First-principles data

r²SCAN predicts that Ca2 In2 O5 (space group Pmm2) has a bulk modulus of 96 GPa. PBE+D3(BJ) gives high tridymite (silicon(IV) oxide) ((101̄0) in-plane biaxial strain of +0.8%) (remark: doubtful) a hole mass (harmonic mean over directions) of 1.463 m_e. GGA-PBEsol gives tin monocarbide (space group Pnnm) a volume of 16.1 Å³ per atom. PW91 gives a sheet of TiTe2 a density of states within about 0.2 eV of the Fermi level of 0.480 states/eV per atom. GGA-PBE gives Co2Ni2AlSi7 (space group Fmm2) a volume of 13.2 Å³ per atom. LDA gives Al6 Fe1 Mo1 (space group C2/m) a density of states within about 0.2 eV of the Fermi level of 0.522 states/eV per atom. GGA-PBEsol predicts that lead hafnium oxide (space group P4mm) (-1.6% axial strain in the [001] direction) has an energy relative to the unstrained cell of 2.181 meV/atom and a uniaxial stress, positive in tension of -3.314 GPa. Experiment gives unstrained Te (trigonal, P3121) a highest zone-centre phonon of 140 cm⁻¹ (300 K, Raman scattering). PBE+D3(BJ) gives tellurium-I ((0001) in-plane biaxial strain of -1%) (remark: without LO-TO splitting) a highest zone-center phonon frequency of 126 cm⁻¹.